DFT results

A two-dimensional crystal of Bi$_2$Te$_2$S (uniaxially strained by +3.6% along a shortest lattice vector, transverse dimensions unchanged) was studied in PET-OMat-S (machine-learned potential) (remark: without LO-TO splitting), where its maximum zone-center phonon frequency (no LO-TO splitting) equals 214 cm⁻¹.
cubic ZrO2 (Fm-3m) (at 1.5 GPa) was studied in PET-OMat-S (machine-learned potential) (remark: without LO-TO splitting), where its maximum zone-center phonon frequency (no LO-TO splitting) equals 551 cm⁻¹. When ZrO2 (monoclinic, P21/c) at ambient pressure is measured, the highest zone-centre phonon is 753 cm⁻¹ (powder, Raman spectroscopy).
Within PBE, InBN$_2$ (P$\bar{4}$m2) (uniaxial strain ∥ [110]: +1.5%, transverse dimensions constant) (remark: without LO-TO splitting) is found to have a maximum zone-center phonon frequency (no LO-TO splitting) of 853 cm⁻¹.
Within MEAM (force field), Fe$_3$Mn (Cmmm) (remark: without LO-TO splitting) is found to have a maximum zone-center phonon frequency (no LO-TO splitting) of 247 cm⁻¹.